First-principles data

With AM05, we obtain for TiPd [P4/mmm] a volume of 14.9 Å³ per atom. Experiment gives TiPd (Pm-3m) a volume of 16.08 Å³/atom (diffraction).